First-principles data

Compound	Symmetry	Theory	Result	experiment
FeZn11Ga2	C2/m	PBE	magnetic moment per atom 0.00 μB/atom	-
Y2VMoO7	Imma	r²SCAN+U	magnetic moment per atom 0.27 μB/atom	Y2VMoO7 (Fd-3m): saturation moment per atom 0.2055 μB (polycrystal, 2 K, SQUID magnetometry)
Mg2MnZn3	R-3m	r2SCAN	magnetic moment per atom 0.00 μB/atom	-
LiAgB2O4	P21	r²SCAN+rVV10	E_f -2.10 eV atom⁻¹	-
Tl2MgSnTe4	I-42m	HSEsol	magnetic moment per atom 0.00 μB/atom	-
MoPtGa3Al3	Cmmm	r2SCAN	average volume per atom 18.4 Å3/atom	-
CsScTe2	I-42d	r²SCANh	calculated direct gap E_g^dir 2.95 eV; D_calc 3.92 g/cm^3; energy relative to the most stable decomposition products 129 meV per atom	-
Li4V3O7	P1	r²SCAN+U	max. atomic moment 1.43 Bohr magnetons; spontaneous magnetization 0.10 T; lowest energy among non-FM spin configurations, referenced to FM -27 meV per magnetic atom	-
CaPbF4	I41/amd	PBE0	magnetic moment per atom 0.00 μB/atom	-
RbTaO3	R3m	r²SCAN+rVV10	magnetic moment per atom 0.00 μB/atom	-
RbKGa3	I4/mmm	r2SCAN	average volume per atom 28.4 Å3/atom	-
Mn4SiSe2	I4/mmm	r2SCAN	D_calc 4.53 g/cm^3; energy relative to the most stable decomposition products 122 meV per atom; energy of cohesion 3.79 eV atom⁻¹	-